Simulation summary

* TiCo₃Ni₂ (space group Amm2, No. 38), on the lattice of FeCo3Ni2: HSE06 density of states N(E) averaged over approximately E_F ± 0.2 eV 0.359 states/eV per atom, degree of spin polarisation around E_F -9.60 %, largest atomic spin magnetic moment 1.956 Bohr magnetons
* NaCdI₃ (space group R3̄, No. 148): MACE-MPA-0 (machine-learned potential) enthalpy of formation -0.98 eV/atom
* IrGe (space group Pnma): PET-OMAD-S (machine-learned potential) mean atomic volume 15.4 Å3/atom [lab value: volume = 15.37 Å³/atom (diffraction)]
* La4RhCu3 (space group Pmm2): PET-MAD-S 1.6 (machine-learned potential) enthalpy of formation -0.34 eV/atom
* Rb2CdPbTe4 (space group I-42m): BEEF-vdW bulk modulus B 14 GPa
* Ni5Sn2 (space group P4/mmm), on the lattice of Pt5Sn2: r2SCAN calculated bandgap 0.00 eV
* MnCo₂ (space group Fd3̄m, No. 227): PET-OMat-S (machine-learned potential) polycrystalline shear modulus in the Voigt-Reuss-Hill approximation 51.39 GPa, aggregate Young's modulus Y (VRH) 139.0 GPa, C11 196.6 GPa, C12 136.8 GPa, C44 73.83 GPa, Poisson's ratio from the Hill-averaged bulk and shear moduli 0.352
* Cr₅B₃ (space group I4/mcm, No. 140), +1.5% biaxial strain in the (001) plane: PBEsol calculated bandgap 0.00 eV [lab value: unstrained Cr5B3 (I4/mcm): band gap = 0 eV (metallic, no gap)]
* Ga₆AlN₃As₄ (space group Imm2, No. 44), +2.25% shear strain between [010] and [001]: r2SCAN E_strain 1.917 meV per atom, tangential stress 1.590 GPa
* TeO2Br2 (space group P4/mmm): rMGGAC reflectance R at λ = 589 nm 10.32 %, 589 nm refractive index 1.835, Im(ñ) at 589 nm 0.383, 193 nm refractive index 1.876, Im(ñ) at 193 nm 0.538
* LaZn₄Ga₂ (space group Cmmm, No. 65), at 10 GPa: HSE06 mean atomic volume 16.6 Å3/atom
* Sc2MoS (space group R-3m): PBEsol net magnetization 0.15 μB per atom